Calculated properties

PBEsol gives sodium indate (space group R-3m, no. 166) a volume of 12.5 Å³/atom. LDA gives C2 Fe1 N2 Te2 (space group C2/m, no. 12) a volume of 17.6 Å³/atom. PBE+D3(BJ) gives beta-indium monoselenide a volume of 29.5 Å³/atom. PBEsol predicts that Al4 In2 O12 W1 (space group P1, no. 1) has a volume of 10.3 Å³/atom. Experiment gives TiSi2 (Fddd) a volume of 14.14 Å³/atom (diffraction). PBE gives C54 titanium disilicide a volume of 14.2 Å³/atom. PBEsol predicts that bismuth antimonide (space group P2/m, no. 10) has a volume of 32.5 Å³/atom. PBEsol gives Cd5 S2 Se4 Zn1 (space group R3, no. 146) a volume of 26.0 Å³/atom. PET-OMat-S (machine-learned potential) predicts that Al1 N2 Sc1 (space group C2/m, no. 12) has a volume of 10.1 Å³/atom.